{"formula": "Ca3FeNb2O9", "sg": "P-3m1, No. 164", "xc": "DFT (PBEsol)", "net magnetization [μB/atom]": 0.3}
{"formula": "dinickel germanide (Ni2Ge)", "sg": "P4/nmm, No. 129", "xc": "DFT (r2SCAN)", "volume [Å³/atom]": 12}
{"formula": "In3Al2P4Sb", "sg": "R3m, No. 160", "xc": "DFT (r2SCAN)", "a-axis lattice constant [Å]": 4.151, "c-axis length [Å]": 50.95, "theoretical density [g/cm³]": 4.221, "mean nearest-neighbour distance [Å]": 2.503}
{"formula": "SrBi2O4", "sg": "C2/m, No. 12", "case": "-2% isotropic strain within the (100) plane", "xc": "r2SCAN+D3(BJ)", "computed smallest valence-to-conduction band gap at the same k-point [eV]": 3.233}
{"formula": "B20 manganese monosilicide", "sg": "P213, No. 198", "xc": "MACE-MPA-0 (machine-learned potential)", "volume [Å³/atom]": 12, "experiment": "volume = 11.82 Å³/atom (diffraction)"}
{"formula": "YNiMn", "sg": "Pmma, No. 51", "xc": "PBEsol+SOC", "computed band-gap energy [eV]": 0.0}
{"formula": "CsK3S2", "sg": "Ibam, No. 72", "xc": "DFT (LDA)", "remark": "doubtful: it includes the strain energy of another functional's geometry", "formation energy per atom [eV per atom]": -1.1}
{"formula": "InTlBr6", "sg": "R-3, No. 148", "xc": "DFT (PBEsol)", "volume [Å³/atom]": 30}
{"formula": "Sc6AlGaO", "sg": "P42/mmc, No. 131", "xc": "hybrid DFT (HSE06)", "remark": "doubtful: it includes the strain energy of another functional's geometry", "ΔE relative to the F-43m configuration [meV atom⁻¹]": 0.280}
{"formula": "AgBi2S3Cl", "sg": "P21/m, No. 11", "case": "+1% isotropic strain within the (001) plane", "xc": "DFT (PBEsol)", "a-axis lattice constant [Å]": 7.719, "lattice constant b [Å]": 4.007, "c-axis length [Å]": 10.57, "theoretical density [g/cm³]": 6.860, "mean nearest-neighbour distance [Å]": 2.677, "shortest Bi–neighbor distance in the first coordination shell [Å]": 2.593, "experiment": "AgBi2S3Cl (P21/m): a = 7.765, b = 3.999, c = 10.829 Å (X-ray diffraction, on the paper's own axes)"}
{"formula": "SrMgAg5", "sg": "I-4m2, No. 119", "xc": "hybrid DFT (HSE06)", "bulk elastic modulus [GPa]": 56}
{"formula": "In2AlPAs2", "sg": "P3m1, No. 156", "xc": "hybrid DFT (HSE06)", "computed band-gap energy [eV]": 1.2}
{"formula": "Co2Cu5Ni5", "sg": "C2/m", "case": "-0.75% biaxial strain in the (001) plane", "xc": "EAM (force field)", "E_strain [meV atom⁻¹]": 0.766, "mean in-plane normal stress in the tension-positive convention [GPa]": -1.481}
{"formula": "MgZn3SeTe3", "sg": "R3m, No. 160", "xc": "PET-MAD-S 1.6+D3(BJ) (machine-learned potential)", "polycrystalline shear modulus in the Voigt-Reuss-Hill approximation [GPa]": 21.42, "Hill-averaged Young's modulus [GPa]": 56.14, "second-order elastic constant C11 [GPa]": 85.36, "second-order elastic constant C12 [GPa]": 34.58, "second-order elastic constant C13 [GPa]": 29.11, "second-order elastic constant C33 [GPa]": 88.13}
{"formula": "KInBiH", "sg": "P3m1, No. 156", "xc": "DFT (r2SCAN)", "harmonic average of the effective mass of holes over crystal directions [mₑ]": 0.093}
{"formula": "Li3La3Pd2PtSi3", "sg": "Imm2, No. 44", "case": "lattice fixed to that of Li3Sc3Pd2PtSi3", "xc": "DFT (r2SCAN)", "remark": "doubtful", "m_e* [mₑ]": 0.63}